Calculated properties

Crystal; Space group; Case; Method; Remark; Result; expt.
BaInPdZn₂; I4mm; -; DFT (PBEsol); -; "ρ_0λ within the basal plane 14.83 10⁻¹⁶ Ω m²; ρ_0 × λ (∥ c) 13.98 10⁻¹⁶ Ω m²; ν_VRH 0.407; v_L (polycrystal) 3.246 km/s; S-wave velocity of the polycrystalline material 1.288 km/s; Debye temperature Θ_D from the average sound velocity 153.1 K"; -
Co4HfNbSi4; Cmmm; on the lattice of Co4HfZrSi4; r2SCAN meta-GGA; -; "mean nearest-neighbor separation 2.353 Å; Nb-site bond length averaged over the 16 nearest neighbours 2.947 Å"; -
Zr2Mo; Fmmm; -; HSE06 hybrid DFT; -; computed band-gap energy 0.00 eV; -
Ir₁₀MoTa; C2/m; -; OFR2; -; electronic density of states near the Fermi level (within about 0.4 eV) 0.675 states/eV per atom; -
BaF₆Pb; R3̄m; -; HSE06 hybrid DFT; -; computed E_g (direct) 5.306 eV; -
monoclinic HfO₂; P2₁/c; +3% [001] uniaxial strain; HSE06 hybrid DFT; -; computed E_g (direct) 5.831 eV; unstrained HfO2 (monoclinic, P21/c): smallest direct gap 5.61 eV (powder, 300 K, diffuse reflectance)
FeKO₆Y₂; R3̄; -; r2SCAN meta-GGA; -; bulk modulus K 72 GPa; -
C₂SiZr; P3m1; under biaxial strain of +1.2% in the (0001) plane; r2SCAN0; -; computed E_g (direct) 2.375 eV; -
Au₂GaInSe₄; I4̄2m; -; r2SCAN+SOC; -; formation enthalpy -0.35 eV per atom; -
Mg2Cd3S5; R3m; at 0.5 GPa; r2SCAN meta-GGA; -; static k value 7.7; -
CoNiS₂; P4̄m2; -; rVV10; -; "cell length a 3.689 Å; length of lattice vector c 4.895 Å; mass per unit volume 4.531 g cm⁻³; mean nearest-neighbor separation 2.232 Å"; -
MnAl2Te4; I-42m; -; evGW0@r2SCAN; -; computed band-gap energy 2.56 eV; -
AuCuHfIn; F4̄3m; -; r2SCAN meta-GGA; -; "mass per unit volume 13.02 g cm⁻³; mean nearest-neighbor separation 2.841 Å; cell length a 6.562 Å; Au-site bond length averaged over the 8 nearest neighbours 2.841 Å"; -
K₆S₂Se; I4/mmm; -; mTASK; -; computed E_g (direct) 6.537 eV; -
hexagonal GeMn₃; P6₃/mmc; -2.25% [0001] uniaxial strain; BLYP; -; magnetization M 1.53 μ_B/atom; unstrained GeMn3 (D0_22, I4/mmm): saturation moment per atom 0.23 μB (298 K, composition Mn3.4Ge)
GaIrMgZr; F4̄3m; -; SG4; -; bulk modulus K 152 GPa; -
HfNi₂Si₂; I4/mmm; -2% [001] uniaxial strain; MS-B86bl; -; mean atomic volume 13.3 Å³ per atom; -
LaPt₂Y; Amm2; under biaxial strain of -0.8% in the (001) plane; MACE-MPA-0 (machine-learned potential); without LO-TO splitting; highest optical phonon frequency at Γ 128 1/cm; -
As₂Ga₂In₅P₅; R3m; external pressure of 3 GPa; PET-OMat-S (machine-learned potential); without LO-TO splitting; highest optical phonon frequency at Γ 363 1/cm; -
ordered Sn₀.₁₂₅Ge₀.₁₂₅Si₀.₇₅; P4̄2m; -; r2SCAN meta-GGA; -; "shear modulus (VRH average) 59.07 GPa; Hill Young's modulus E_H 143.6 GPa; elastic stiffness c11 144.7 GPa; elastic stiffness c12 54.67 GPa; elastic stiffness c13 53.85 GPa"; -
N₃ScTi₂; Immm; -; DFT (PBEsol); -; mean atomic volume 9.8 Å³ per atom; -
CdCuGaTe₃; Cm; -; MACE-MPA-0 (machine-learned potential); -; "shear modulus (VRH average) 17.26 GPa; Hill Young's modulus E_H 45.53 GPa; ν_VRH 0.319; v_L (polycrystal) 3.401 km/s; S-wave velocity of the polycrystalline material 1.754 km/s; Debye temperature Θ_D from the average sound velocity 186.2 K"; -
2H-Se₂W; -; external pressure of 1 GPa; DFT-LDA; -; mean atomic volume 19.1 Å³ per atom; Se2W (P63/mmc) at ambient pressure: volume 20.26 Å³/atom (diffraction)
B₂FeO₆Tl; R3̄; -; PBEsol+DMFT; not the ground state; computed band-gap energy 2.86 eV; -
La₂SbSe; R3̄m; -; r2SCAN meta-GGA; -; "electronic density of states near the Fermi level (within about 0.2 eV) 0.430 states/eV per atom; avg. Fermi velocity v_F 5.759 10⁵ m/s; Drude ħω_p (rms average over x, y and z) 3.717 eV; ω_p (basal plane) 3.567 eV; unscreened plasma frequency along c 4.000 eV; (ρλ)_avg over directions 22.47 10⁻¹⁶ Ω m²"; -
PtRh₂Zn; I4/mmm; -; r2SCAN+SOC; doubtful: the average over energy may be far from the value at the Fermi level itself, and can even change the other way; electronic density of states near the Fermi level (within about 0.2 eV) 0.901 states/eV per atom; -
GaLa₂Y; P4/mmm; -; HSE12+SOC; -; avg. Fermi velocity v_F 3.981 10⁵ m/s; -
AsGa₃In₂Sb₄; Imm2; -; PET-OMat-S (machine-learned potential); -; Debye temperature Θ_D from the average sound velocity 220.8 K; -
Al3NAs2; I-4m2; at 16 GPa; r2SCAN meta-GGA; -; min. optical phonon freq. at Γ (imag. as negative) 73.92 1/cm; -
AgInSe₂; R3m; -; r2SCAN meta-GGA; without LO-TO splitting; highest optical phonon frequency at Γ 224 1/cm; AgInSe2 (I-42d): highest zone-centre phonon 219 cm⁻¹ (single crystal, polarised far-infrared reflectivity at room temperature)
Ca2BiSbO6; R-3; -; DFT (PBEsol); -; "elastic stiffness c44 58.39 GPa; ν_VRH 0.294; v_L (polycrystal) 5.854 km/s; S-wave velocity of the polycrystalline material 3.162 km/s; Debye temperature Θ_D from the average sound velocity 435.5 K"; -
Ba2BiSbO6; R-3; on the lattice of Sr2BiSbO6; HISS; -; computed band-gap energy 3.75 eV; -